Computed values

Measurements on Li3VO4 (Pmn21) find a volume of 10.65 Å³/atom (diffraction).
Task: estimate the r2SCAN+U result for Li₃VO₄ in P4̄3n.
Answer: mean atomic volume 10.2 A^3/atom

Q: What does r2SCAN meta-GGA give for Na₃Ba₂V₂Se₈ in P1?
A: The mean atomic volume is 29.5 A^3/atom.

Task: estimate the r2SCAN meta-GGA result for Os₂Ir₄Be₄Si₅ in Fmmm.
Answer: mean atomic volume 12.0 A^3/atom

Q: What does r2SCAN meta-GGA give for K₂NaAuO₂ in Ibam?
A: The mean atomic volume is 18.2 A^3/atom.

In the lab, EuTe (Fm-3m) shows a volume of 35.68 Å³/atom (diffraction).
Q: What does r2SCAN+D3 give for rock-salt EuTe?
A: The mean atomic volume is 34.5 A^3/atom.

Q: What does r2SCAN+rVV10 give for SiHCl₃ in P6₃?
A: The mean atomic volume is 24.9 A^3/atom.

Q: What does r2SCAN meta-GGA give for NaCuMnSe₂ in P2₁/m?
A: The mean atomic volume is 20.8 A^3/atom.

Task: estimate the vdW-DF-cx result for CaAuI in P4/nmm.
Answer: mean atomic volume 27.4 A^3/atom

When VMn (Pm-3m) is measured, the volume is 12.19 Å³/atom (diffraction).
Q: What does DFT (PBE) give for VMn in Pm3̄m?
A: The mean atomic volume is 11.8 A^3/atom.

Task: estimate the r2SCAN+rVV10 result for CsMn₂SbS in Cmcm.
Answer: mean atomic volume 28.2 A^3/atom

Task: estimate the r2SCAN meta-GGA result for Hg₃Au₂S₄ in I222.
Answer: mean atomic volume 25.5 A^3/atom

Task: estimate the r2SCAN+rVV10 result for RbRuBrF5 in P21/m.
Answer: mean atomic volume 18.4 A^3/atom

Task: estimate the r2SCAN+rVV10 result for NpOF₂ in P6₃mc.
Answer: mean atomic volume 11.9 A^3/atom

Q: What does r2SCAN+U give for AgMnCl₄ in Fdd2?
A: The mean atomic volume is 22.9 A^3/atom.

Q: What does r2SCAN+rVV10 give for HgAu₂Se₂ in C2/m?
A: The mean atomic volume is 25.9 A^3/atom.

Q: What does r2SCAN+rVV10 give for RbMoI₄ in P2₁/m?
A: The mean atomic volume is 43.5 A^3/atom.

Task: estimate the r2SCAN meta-GGA result for CaYNi4 in F-43m.
Answer: mean atomic volume 15.0 A^3/atom

Q: What does r2SCAN meta-GGA give for Cs₂Te in Cmcm?
A: The mean atomic volume is 60.7 A^3/atom.

Q: What does r2SCAN meta-GGA give for Cu₅Fe₃O₆Cl₂ in I4̄3m?
A: The mean atomic volume is 12.9 A^3/atom.

Task: estimate the r2SCAN meta-GGA result for RbPN2 in Fd-3m.
Answer: mean atomic volume 13.2 A^3/atom

Task: estimate the r2SCAN meta-GGA result for Zr₂Cu₃Be₁₄ in R3̄m.
Answer: mean atomic volume 10.1 A^3/atom

Experimentally, ZnP2O6 (C2/c) has a volume of 11.31 Å³/atom (diffraction).
Task: estimate the DFT (PBE) result for ZnP₂O₆ in I4̄2m.
Answer: mean atomic volume 19.4 A^3/atom

Q: What does r2SCAN meta-GGA give for Li₅BiS₄ in R3̄m?
A: The mean atomic volume is 18.4 A^3/atom.

Task: estimate the r2SCAN+U result for Cs₄KLiFe₂F₁₂ in R3̄m.
Answer: mean atomic volume 17.9 A^3/atom